| formula | space group | system | method | remark | result | expt. |
|---|---|---|---|---|---|---|
| Ca3MgO4 | Pm-3m | - | r2SCAN | - | bulk modulus 125 GPa | - |
| Fe8Ga | R-3 | (11-26) facet | r2SCAN | - | surface energy 2.48 J/m² | - |
| Ba3SiS5 | Pnma | (010) surface | r2SCAN+rVV10 | - | surface energy 0.59 J/m² | - |
| HfRhGe | P-62m | (10-10) facet | r2SCAN | - | surface energy 2.02 J/m² | - |
| SnGe7 | P-43m | (100) facet | r2SCAN+rVV10 | - | surface energy 1.14 J/m² | - |
| Cu2MgGeTe4 | I-42m | - | r2SCAN+rVV10 | - | calculated band gap 0.36 eV | - |
| Na2O2 (disodium peroxide) | Immm | (013) facet | r2SCAN | - | surface energy 0.51 J/m² | - |
| Sr6ZrO8 | Fm-3m | - | HSE06 | - | volume 17.3 Å³ per atom | - |
| Tb(SeO3)F | P21/m | - | TASK | 4f levels left out | calculated excess of the least direct gap over the band gap in TASK 0.12 eV | - |
| VSi31O64 | C2 | - | HSE06 | - | calculated band gap 3.15 eV | - |
| NaBaSn | Imm2 | interstitial H | the study of a defect (r2SCAN, against HSE06's band edges) | - | defect's formation energy in mid-gap, under the growth that favours it 0.34 eV | - |
| Zn2As2O7 | C2/m | - | HSE06 | - | calculated least direct gap 4.68 eV; calculated band gap with spin-orbit coupling 4.21 eV | - |
| Gd3FeO6 | Cmc21 | - | r2SCAN+U | the magnetic order is undecided | net magnetic moment 0.90 μB per atom | - |
| rutile germanium(IV) oxide | P42/mnm | - | r2SCAN+rVV10 | - | formation energy -1.90 eV per atom | formation enthalpy -2.004 eV/atom (298.15 K) |
| Mn3Ge5Br16 | C2/m | (001) facet | r2SCAN | - | ionization potential 6.62 eV | - |
| MnCo2Al4 | R-3m | (0001) facet | r2SCAN | - | surface energy 1.92 J/m² | - |
| Zr2CoP | P21/m | (012) surface | r2SCAN | - | surface energy 1.64 J/m² | - |
| GdGaGe | P3m1 | - | r2SCAN | - | density 7.75 g/cm³; energy above competing phases -8 meV/atom; cohesive energy 4.31 eV/atom; states at Fermi level 0.16 per eV per atom | - |
| PrGeSi | Imma | (001) facet | r2SCAN | - | surface energy 0.65 J/m² | - |
| HfTaSi | I4/mmm | - | r2SCAN | - | elongation of the equilibrium shape 1; flatness of the equilibrium shape 1.06; mean surface energy of the equilibrium shape 2.295 J/m²; formation energy of a 5 nm particle -0.377 eV per atom; sphericity of the equilibrium shape 0.93 | - |
| BiNi2InO6 | R3 | (10-17) surface | r2SCAN | - | surface energy 1.21 J/m² | - |
| TaMnAl | Imma | - | r2SCAN | - | volume 15.0 Å³ per atom | - |
| Zr2Rh5Ga | Pbam | - | r2SCAN | - | net magnetic moment 0.00 μB per atom | - |
| HfTi4N5 | I4/m | - | r2SCAN | - | net magnetic moment 0.00 μB per atom | - |
| In2V2O7 | Fd-3m | - | r2SCAN | the magnetic order is undecided | net magnetic moment 0.18 μB per atom | - |
| Ca3AlAs3 | Pnma | - | the study of doping limits (r2SCAN+rVV10, against HSE06's band edges) | - | n-type doping limit below the conduction-band bottom -0.23 eV; p-type doping limit above the valence-band top -0.18 eV | - |
| γ-Li8Ag5 | - | compare: mixture | PBEsol against the same mixture relaxed again | - | energy in PBEsol above the mixture of its competing phases -6 meV per atom | - |
| Ti2WPd | P4/mmm | - | r2SCAN | - | volume 15.7 Å³ per atom | - |
| La2I2Cl | R-3m | - | r2SCAN+rVV10 | - | formation energy -1.75 eV per atom | - |
| Ag2GeSe2S | Cmc21 | - | HSE06 | - | complexity factor of the holes in HSE06 1.4; hole mass in HSE06, in the lightest direction 0.56 mₑ; hole mass in HSE06, in the heaviest direction 2.22 mₑ; least vertical distance from the holes' band to the next, near its edge, in HSE06 0.23 eV; assured complexity factor of the holes in HSE06 1.4; assured density-of-states mass of the holes in HSE06 1.27 mₑ | - |
| KIn(CN)4 | I41/a | - | r2SCAN | - | hole self-trapping energy 2.12 eV; depth of the self-trapped hole's level 5.98 eV | - |
| BaTa2O6 (barium metatantalate) | P-31m | Lu_Ba | the study of a defect in HSE06 (with r2SCAN's lattice and size correction) | - | defect's donor level by HSE06, below the conduction-band bottom 1.24 eV; defect's acceptor level by HSE06, above the valence-band top 4.73 eV; defect's deepest level by HSE06, from the nearer band edge 1.24 eV | - |